DFT results

1. WSSe (space group P3m1), point defect As_{S} (site 1 of 4), 1 out of 16: PET-OMAD-S+D3(BJ) (machine-learned potential) substitution energy E_sub 1.71 eV
2. RhCo (space group R3̄m): DFT (PBEsol) net magnetic moment μ 1.15 Bohr magnetons per atom
3. fcc titanium, (110) face, 18.6 Å slab: DFT (PBE) electron work function 3.36 eV [measured: Ti (P63/mmc): work function = 4.1 eV (polycrystal, preferred literature value)]
4. ordered Hf₀.₅Ti₀.₅S₂ (space group P2₁2₁2): DFT (PBE) bulk modulus B_0 60 GPa
5. AuCuSn₂ (space group P3̄m1), (112̄0) face, 6.3 Å slab: DFT (PBEsol) E_surf 0.92 J/m2
6. TiTaNb₂N₄ (space group P3m1), point defect V_{Ta}⁰, vs. pure elements, 32 atoms/cell: rev-vdW-DF2 (remark: doubtful: it includes the strain energy of another functional's geometry) defect formation enthalpy ΔH_f 3.74 eV
7. hcp aluminum, (0001) face, 4.7 Å slab: DFT (PBE) E_surf 0.76 J/m2 [measured: Al (Fm-3m): mean surface energy = 1.14 J/m² (in ultra high vacuum or helium)]
8. PbGeSSe (space group Pmn2₁): HSE06 hybrid DFT (remark: doubtful: the step to a band edge, which was taken from another method's bands, may not hold here) calculated energy gap 0.62 eV
9. Y₂ScGaN₄ (space group R3̄m), point defect Ca_{Y}, 25% Ca-doped: r2SCAN meta-GGA (remark: doubtful) net spin magnetic moment per cell 0.420 μB, largest atomic spin magnetic moment 0.157 μB
10. germanium (Ge) (space group I4₁/amd), biaxially strained by +1% in the (001) plane: DFT (PBE) D(E) averaged from about 0.4 eV below to about 0.4 eV above E_F 0.035 states/eV per atom
11. Zr₃CN₂ (space group I4/mmm): DFT (PBE) D(E) averaged from about 0.4 eV below to about 0.4 eV above E_F 0.257 states/eV per atom
12. InGaTe2 (space group P63mc), sheet, 1 layer: HSE06@PBE calculated energy gap 2.05 eV
13. cubic perovskite cesium cadmium fluoride: DFT (PBEsol) a-axis lattice constant 4.467 Å [measured: a = 4.47 Å]
14. MoWS4 (space group C2/m), sheet, 3 layers: PBE+D3(BJ) ionization potential (IP) 5.23 eV
15. NaLiNb2O6 (space group R3), Hg substituting for Na, 1 in 4: HSE06@PBE calculated largest energy gap near the Fermi level 3.380 eV, calculated electronic gap between occupied and empty levels 1.009 eV, net spin magnetic moment per cell 0.999 μB, largest atomic spin magnetic moment 0.355 μB
16. lanthanum yttrium oxide (LaYO₃) (space group P3m1), point defect N_{O} (site 7 of 9), 11.1% N-doped: DFT (PBEsol) a-axis lattice constant 3.784 Å, c-axis length 17.75 Å, mean dopant-site bond length (CN = 4) 2.300 Å, ΔV/V (per-atom volumes) 0.307 %